{"formula": "Ag₂I₂Li₂O", "sg": "I4/mmm", "xc": "HSE06@PBE", "calculated smallest direct gap [eV]": 3.386}
{"formula": "zinc-blende BP", "sg": "F-43m", "xc": "DFT-LDA", "calculated smallest direct gap [eV]": 3.391, "lab value": "BP (F-43m): smallest direct gap 4.25 eV (film, photo- and electroreflectance)"}
{"formula": "ordered Sn₀.₇₅Ge₀.₂₅O", "sg": "Cm", "xc": "rev-vdW-DF2", "remark": "doubtful: the cell's symmetry or starting geometry may have kept it from a lower structure", "calculated smallest direct gap [eV]": 1.720}
{"formula": "O₂Si", "sg": "P6₂22", "case": "uniaxially strained by +1.5% along [1-100]", "xc": "r2SCAN meta-GGA", "calculated smallest direct gap [eV]": 6.502, "lab value": "unstrained O2Si (P42/mnm): optical gap 8.75 eV (single crystal, 290 K, optical absorption threshold)"}
{"formula": "4H-CSi", "xc": "revPBE", "calculated smallest direct gap [eV]": 3.353, "lab value": "CSi (3C, F-43m): smallest direct gap 6.0 eV (298 K)"}
{"formula": "AlSb", "sg": "F-43m", "case": "-3% uniaxial strain along [001]", "xc": "r2SCAN meta-GGA", "calculated smallest direct gap [eV]": 2.059, "lab value": "AlSb (F-43m): smallest direct gap 2.22 eV (single crystal, 300 K, p-type, electroreflectance)"}
{"formula": "ordered MoSe₁.₅Te₀.₅", "sg": "P3m1", "case": "biaxially strained by -1.2% in the (0001) plane", "xc": "GW (G0W0 from LDA)", "calculated smallest direct gap [eV]": 1.548, "lab value": "MoSe1.5Te0.5 (alloy, P63/mmc): optical gap 1.42 eV (1 layer, photoluminescence peak)"}
{"formula": "HgNPSi", "sg": "P3m1", "case": "uniaxially strained by +1.5% along [11-20]", "xc": "GGA-PBEsol", "remark": "doubtful: the gap is so narrow that the bands may be crossed or inverted", "calculated smallest direct gap [eV]": 0.035}
{"formula": "AgCs₅Te₃", "sg": "P-62m", "xc": "HSE06@PBE", "calculated smallest direct gap [eV]": 1.972}
{"formula": "ordered Sn₀.₁Ge₀.₁Si₀.₈", "sg": "R3m", "xc": "GGA-PBE", "remark": "doubtful: the gap is so narrow that the bands may be crossed or inverted", "calculated smallest direct gap [eV]": 0.355}
{"formula": "ordered W₀.₂₅Mo₀.₇₅Te₂", "sg": "Pmm2", "case": "biaxially strained by +1.6% in the (010) plane", "xc": "HSE06@PBE", "calculated smallest direct gap [eV]": 1.326}
{"formula": "Sn4S3Se5", "sg": "Cm", "case": "-1% biaxial strain in the (100) plane", "xc": "HSEsol", "calculated smallest direct gap [eV]": 1.289}